Nb-Rh-Co compound NbRh2Co in Ama2 / HSE06 / calculated band gap Eg: 0.0 eV
TiIr in P4/mmm, -0.8% uniaxial strain along [110] / HSEsol / calculated band gap Eg: 0.0 eV [expt.: unstrained TiIr (phase not stated): band gap = 0 eV (a metal, no gap)]
CBr4 in C2/c / HSE06+D3 / calculated band gap Eg: 4.4 eV
indium gallium aluminum antimonide InGa2AlSb4 in C2 / HSE06 / calculated band gap Eg: 1.0 eV
zinc silicate-V, -1.5% equibiaxial strain in (001) / HSE06 / calculated band gap Eg: 4.2 eV [expt.: unstrained Zn2SiO4 (willemite, R-3): band gap = 5.4 eV]
ordered Sr0.25Ca1.75Ni in P1, +1.5% equibiaxial strain in (100) / HSE06 / calculated band gap Eg: 0.0 eV
lithium hexafluorostannate in P312 / SCAN / calculated band gap Eg: 6.1 eV
Co4P4SSe3 in R3 / GW (G₀W₀@PBEsol) / calculated band gap Eg: 1.6 eV
CdGaGeInN4 in I-4, uniaxial strain ε = -1% along [100] / SOGGA11-X / calculated band gap Eg: 3.6 eV
GeH4 in C2/c / HSE06 / calculated band gap Eg: 2.0 eV
MgBe7S5Se3 in P3m1 / HSE06 / calculated band gap Eg: 3.4 eV
Pt7Cu in Fm-3m, +2% biaxial strain in the (001) plane / HSE06 / calculated band gap Eg: 0.0 eV
vanadium antimonide V3Sb2 in R-3m / r2SCAN / calculated band gap Eg: 0.0 eV [expt.: band gap = 0 eV (a metal, no gap)]
Sr-Zn-Al compound Sr2Zn3Al in P-6m2, +2% equibiaxial strain in (11-20) / v2-sregTM / calculated band gap Eg: 0.0 eV
potassium ruthenium oxide K4RuO4 in C2/m / HSE06 / calculated band gap Eg: 2.0 eV
rock-salt mercury(II) oxide in Fm-3m, at a pressure of 12 GPa / HSE06 / calculated band gap Eg: 0.0 eV [expt.: HgO (Pnma) at ambient pressure: band gap = 1.9 eV (powder)]
Nb-Pt compound Nb3Pt2 in P6_3/mmc, with the lattice vectors of Mo3Pt2 / HSE06 / calculated band gap Eg: 0.0 eV
SeSn3Te2 in Immm / HSE06 / calculated band gap Eg: 0.0 eV
CsCl-type InRh, +1.5% equibiaxial strain in (001) / LDA / calculated band gap Eg: 0.0 eV
lutetium hafnium niobium oxide LuHf2NbO8 in I-4m2 / HSE06 / calculated band gap Eg: 4.2 eV
Ru2CoNiAl4 in P4mm / PBEsol / calculated band gap Eg: 0.0 eV
LaCoZn3 in Pm-3m / AM05 / calculated band gap Eg: 0.0 eV
LiVSe2 in R3m, -0.75% biaxial strain in the (0001) plane / HSE06 / calculated band gap Eg: 1.0 eV
Sc6As4TeS in C2/m / HSE06 / calculated band gap Eg: 0.0 eV
F6InSb in R-3 / sX-LDA / calculated band gap Eg: 4.3 eV
L12 Pd3Sn, -1% equibiaxial strain in (001) / TM / calculated band gap Eg: 0.0 eV
Mn5Ga2Si in I4/mmm / HSE06 / calculated band gap Eg: 0.0 eV
Li2InGaSe2Te2 in C2 / TASK / calculated band gap Eg: 3.0 eV
neptunium silicide NpSi3 in P4/mmm, +1.6% equibiaxial strain in (001) / HSE06 / calculated band gap Eg: 0.0 eV
C4H10 in P21/c, at 3 GPa / r2SCAN+D3(BJ) / calculated band gap Eg: 8.0 eV
C2Mo3N2Ti5 in C2 / HSE06 / calculated band gap Eg: 0.0 eV
calcium gallium fluoride CaGaF5 in C2/m / CAM-B3LYP / calculated band gap Eg: 11.6 eV